We ran HSE06 on Nb3Fe3Ni3In2Ga in Imm2 (remark: doubtful: the cell isn't fully relaxed) and found that its formation energy is -0.09 eV/atom.
We ran PET-OMAD-S (machine-learned potential) on ordered Ga₀.₇₅Al₀.₂₅As in P3m1, no. 156 and found that its volume is 22.8 Å³/atom.
We ran HSE06 on Ca₂ZnNSb in P4/mmm, no. 123 (remark: without LO-TO splitting) and found that its highest zone-center phonon frequency is 486 cm-1.
When YLuF2Cl4 in C2 is calculated with PET-MAD-S 1.6 (machine-learned potential), the shear modulus (Hill average) is 25.26 GPa, the Young's modulus (Hill average) is 67.38 GPa, the highest zone-centre vibration of the computed cell is 483.8 cm⁻¹, the energy of mixing from LuFCl2 and YFCl2 in the C2/c structure is 0.455 meV/atom, the Poisson's ratio (Hill average) is 0.334 and the longitudinal speed of sound in a polycrystal is 4.696 km/s.
We ran EAM (force field) on AuAgCu₂ in I4/mmm, no. 139 and found that its bulk modulus is 126 GPa.
When BaRuFeS₆ in P6̄m2, no. 187 is calculated with rMS-RPBEl, the volume is 23.4 Å³/atom.
Experimentally, unstrained PbTe (Fm-3m) has a highest zone-centre phonon of 31.7 cm⁻¹ (a transverse optical mode, at 300 K). We ran HSE06 on lead(II) telluride (PbTe) in P6₃/mmc, no. 194 (ε_[112̄0] = +1.6%, uniaxial) (remark: without LO-TO splitting) and found that its highest zone-center phonon frequency is 107 cm-1.
When ordered AuGa₀.₅Al₀.₅O₂ in P6̄m2, no. 187 is calculated with vdW-DF-cx (remark: doubtful: the gap is so narrow that the bands may be crossed or inverted), the theoretical band gap is 0.13 eV.